{"compound": "AsBInN", "space_group": "P3m1", "method": "r2SCAN+rVV10", "formation enthalpy [eV per atom]": -0.10}
{"compound": "Ho6Co2Sn", "space_group": "Immm", "method": "DFT (PBE)", "formation enthalpy [eV per atom]": -0.35}
{"compound": "paraelectric LN", "method": "DFT (PBEsol)", "formation enthalpy [eV per atom]": -2.60, "measured": "LiNbO3 (rhombohedral, R3c): formation enthalpy = -1342 kJ/mol (powder, 298 K, oxide melt solution calorimetry with thermochemical cycle)"}
{"compound": "AuGaNI", "space_group": "R3m", "method": "r2SCAN+D3(BJ)", "formation enthalpy [eV per atom]": 0.15}
{"compound": "BiFeO3", "space_group": "R3m", "method": "revTPSS", "formation enthalpy [eV per atom]": -1.23}
{"compound": "CoCu4Ru", "space_group": "P4/mmm", "method": "SevenNet-0 (machine-learned potential)", "remark": "doubtful: it relaxed to a cell whose proportions differ from the given one's by over 8%", "formation enthalpy [eV per atom]": 0.70}
{"compound": "GaAl2", "space_group": "P-3m1", "method": "SCAN", "formation enthalpy [eV per atom]": 0.02}
{"compound": "LuNiSi", "space_group": "Pnma", "method": "DFT (PBE)", "formation enthalpy [eV per atom]": -0.86}